Computed values

Formula  Symmetry  System  Theory  Remark  Result  observed
Li-Y-Ni compound LiY₆Ni₂  Immm, No. 71  (110) facet, spin-restricted  PBEsol  -  workfunction 3.05 eV  -
VCrO₄-III  -  -  HSE06  -  volume per atom 11.5 Å³/atom  volume 11.38 Å³/atom (diffraction)
Rh₄Ge₃As  Pm, No. 6  -  r2SCAN  -  G 80 GPa; elastic modulus (E) 209 GPa  -
Ho-Tl compound HoTl  Pm-3m, No. 221  (111) facet  r2SCAN  -  specific surface energy 0.94 J/m²  -
anti-post-perovskite V₃PN  -  element: V  r2SCAN, harmonic  -  RMS displacement of V along one axis at 298 K (r2SCAN) 0.066 Å  -
erbium vanadium oxide Er₂V₂O₇  Fd-3m, No. 227  -  r2SCAN  4f moments left out  largest local moment 0.83 μB; magnetisation μ_0M 0.19 T; abs(P(E_F)) 100 %; energetic preference for ferromagnetism over the lowest-lying alternative ordering 10 meV per magnetic atom  -
VSiO3  R-3  -  r2SCAN+U  -  largest local moment 2.13 μB; magnetisation μ_0M 0.00 T; energetic preference for ferromagnetism over the lowest-lying alternative ordering -340 meV per magnetic atom  -
Mg₂Ca₂As₂O  I4/mmm, No. 139  -  r2SCAN, without spin-orbit coupling, over all directions  -  conduction-band effective mass 0.25 mₑ  -